Calculated properties

| compound | symmetry | system | measured | theory | remark | result |
|---|---|---|---|---|---|---|
| Zr<sub>3</sub>Ni<sub>4</sub>BiAsSb<sub>2</sub> | I222 | - | - | GAM | - | hole effective mass (harmonic mean over directions) 0.566 m0; formation energy referenced to the I-42m phases of Zr<sub>3</sub>Ni<sub>4</sub>Bi<sub>2</sub>Sb<sub>2</sub> and Zr<sub>3</sub>Ni<sub>4</sub>As<sub>2</sub>Sb<sub>2</sub> 13.20 meV atom⁻¹ |
| Rh4Ni2In2BC | I4/mmm | - | - | r²SCAN | - | ΔH<sub>f</sub> -0.28 eV/atom |
| PtPdCu<sub>2</sub> | Fm-3m | (110) facet, 4.2 Å slab | - | r²SCAN | - | mean density of states in a window of roughly ±0.2 eV centred on E<sub>F</sub> 1.166 states/eV per atom |
| CdHg<sub>6</sub>Te<sub>7</sub> | P1 | Hg<sub>i</sub><sup>0</sup> defect, cell size N<sub>atoms</sub> = 28 | - | HSE | - | calculated maximum bandgap in the neighbourhood of the Fermi energy 0.277 eV; calculated energy of the lowest unoccupied state relative to the highest occupied state 0.277 eV |
| SnS<sub>2</sub> | I-42d | - | - | GGA-PBEsol | - | V/N 27.5 Å³ per atom |
| BaMgCu | P4/nmm | v<sub>Cu</sub><sup>0</sup> defect, relative to the pure elements, supercell of 24 atoms | - | WC | doubtful: it relaxed to a cell whose proportions differ from the given one's by over 8% | energy of formation 0.39 eV |
| β-RbSiH<sub>3</sub> | - | (110) facet, 14.0 Å slab | - | LDA | - | calculated minimum direct energy gap 2.145 eV |
| alpha-NiMoO4 | C2/m | - | optical gap = 2.81 eV (powder, UV-Vis diffuse reflectance), ordered moment = 1.45 μB (for Ni, 1.5 K, neutron powder diffraction) | HSE12 | - | calculated maximum bandgap in the neighbourhood of the Fermi energy 4.821 eV; calculated energy of the lowest unoccupied state relative to the highest occupied state 4.821 eV; max. atomic spin moment m<sub>s</sub> 1.771 μB |
| La4Cu8Ge2SbP5 | Fmm2 | - | - | MACE-MPA-0 (machine-learned potential) | - | bulk modulus B<sub>0</sub> 90 GPa |
| Rb2KCoH6 | Fm-3m | neutral H vacancy, 40-atom cell | - | r²SCAN | - | average outward displacement of the defect's nearest neighbors 0.049 Å; maximum atomic displacement in the host lattice 0.135 Å |
| CrSeI | P2<sub>1</sub>/m | nanosheet, 1-layer | - | rVV10 | doubtful | hole effective mass (harmonic mean over directions) 1.399 m0 |
| La<sub>2</sub>Cu<sub>2</sub>O<sub>5</sub> | Pbam | Cd<sub>Cu</sub> defect, 1/8 substitution | - | TM | - | mean density of states in a window of roughly ±0.4 eV centred on E<sub>F</sub> 0.226 states/eV per atom |